Compound	Symmetry	System	Method	Remark	Result	measured
Ba2SeH2	I4/mmm, #139	(100) biaxial strain, ε∥ = +1%, ε⊥ = 0	HSE06	-	calculated VBM–CBM gap 2.89 eV	-
Ga3Fe	P42/mnm, #136	-	r²SCAN	-	calculated VBM–CBM gap 0.61 eV	-
3R-Lu2CCl2	-	under 4.5 GPa	SevenNet-l3i5+D3(BJ) (machine-learned potential)	without LO-TO splitting	highest-frequency Γ mode without LO–TO splitting 471 1/cm	-
InAgZr2	Pmm2, #25	-	LDA+SOC	-	mean density of states in a window of roughly ±0.2 eV centred on EF 0.848 states/eV per atom; mean carrier speed at the Fermi energy 2.714 10⁵ m/s	-
Al2ZnCu4Sc	P4/mmm, #123	-	r2SCAN+SOC	-	formation energy from the elements -0.25 eV per atom	-
Sn2ZnCa3	P4/mmm, #123	-	HSE06	-	mean density of states in a window of roughly ±0.2 eV centred on EF 0.315 states/eV per atom	-
Pb3MgS2Se2	R3m, #160	-	r²SCAN	-	calculated VBM–CBM gap 0.61 eV	-
MgZn3SeTe3	R3m	-	PET-MAD-S 1.6+D3(BJ) (machine-learned potential)	-	shear modulus (VRH average) 21.55 GPa; aggregate Young's modulus Y (VRH) 56.46 GPa; C11 85.16 GPa; C12 34.71 GPa; C13 29.09 GPa; C33 88.94 GPa	-
SrFe2O6	P-31m	-	GGA-PBEsol	not the ground state	formation energy from the elements -1.65 eV per atom	-
Ag3Na2KSbP	R3m, #160	-	r2SCAN+D4	doubtful: it includes the strain energy of another functional's geometry	formation energy from the elements -0.34 eV per atom	-
CuTa2	I4/mmm, #139	-	GGA-PBEsol	doubtful: the cell is unstable against strain in DFT	C11 304.0 GPa; C12 153.9 GPa; C13 141.5 GPa; C33 293.2 GPa; C44 75.19 GPa	-
Zn3AuNi2	P4/mmm, #123	keeping the Ni2AuCu3 lattice	optB88-vdW	-	calculated VBM–CBM gap 0.00 eV	-
InNi2AgSb	P3m1, #156	keeping the CoNi2InSb lattice	HSE06	-	calculated VBM–CBM gap 0.00 eV	-
GaCuK2F6	C2/m, #12	-	r²SCAN	-	CBM effective mass 0.80 m₀	-
RuTi2Ta2	I4/mmm, #139	-	GGA-PBEsol	without LO-TO splitting	highest-frequency Γ mode without LO–TO splitting 276 1/cm	-
RuW2Ta3	Cmm2, #35	-	HSE06	-	formation energy from the elements -0.11 eV per atom	-
BaAu2Ga2	I4/mmm	+2.25% uniaxial strain along [001], other dimensions held	PET-OMat-S (machine-learned potential)	-	lowest optical phonon frequency at Γ (imaginary shown as negative) 50.34 1/cm	-
V2Ir3Ga	P4/mmm	-	SevenNet-l3i5 (machine-learned potential)	-	C44 11.52 GPa; Poisson's ratio (Voigt–Reuss–Hill average) 0.425; vL (polycrystal) 4.201 km/s; transverse acoustic velocity vT in polycrystalline form 1.517 km/s; Debye characteristic temperature from elastic data 212.3 K	-
NaAg3ZrTe4	P-43m	-	AK13	-	calculated Eg^dir 2.252 eV	-
PtSr3Ba2	C2/m, #12	-	r²SCAN	-	mean atomic volume 50.7 Å3/atom	-
VMgO2	C2/m, #12	uniaxially strained by -1% along [100]	LC-ωPBE	-	net magnetic moment μ 0.00 μB per atom	-
ZnFeY2C	P4/mmm, #123	-	HSE06	without LO-TO splitting	highest-frequency Γ mode without LO–TO splitting 684 1/cm	-
BeSeO4	I-4, #82	-	HSE06+BSE	-	lowest direct exciton binding energy 2.718 eV; photon energy of the first optically allowed exciton resonance 5.226 eV; real part of the complex refractive index at 589 nm with excitonic effects 1.720	BeSeO4 (phase not stated): refractive index = 1.542 (at 589 nm, only one index listed)
SnNaAs	P3m1, #156	-	vdW-DF	-	mean atomic volume 30.1 Å3/atom	-
FrInTe2	P63/mmc	-	WC	-	hole effective mass mh* harmonically averaged over directions 0.467 m₀	-
Nb2ZrSi2C5	P3m1, #156	-	r2SCAN+D3(BJ)-ATM	-	mean atomic volume 13.0 Å3/atom	-
ordered Mg0.5Cd0.5GeP2	I-4, #82	-	GGA-PBEsol	-	lowest optical phonon frequency at Γ (imaginary shown as negative) 74.29 1/cm; mean clamped-ion dielectric constant 11.12; polarization-averaged long-wavelength refractive index 3.335	-
Al2GaN2P	Cm, #8	-	PET-OMat-S (machine-learned potential)	-	formation energy from the elements -0.75 eV per atom	-
Mo3B2	P4/mbm, #127	-	GGA-PBEsol	-	calculated VBM–CBM gap 0.00 eV	-
wurtzite MgSe	P63mc, #186	biaxial ε∥ = -1.5%, (10-10) plane	r²SCAN	-	calculated Eg^dir 3.357 eV	unstrained MgSe (zinc blende, F-43m): band gap = 4.05 eV (300 K)
CuAl	P42/mmc	-	GGA-PBEsol	-	mean atomic volume 13.2 Å3/atom	CuAl (C2/m): volume = 14.03 Å³/atom (diffraction)
LaCl2Br	R-3m	-	HSE06+D3	-	density ρ 4.278 g/cc; average nearest-neighbor distance ⟨dNN⟩ 2.961 Å; lattice parameter a 4.902 Å; unit cell dimension c 32.42 Å; mean distance between the Cl site and its first-shell neighbors 3.095 Å	-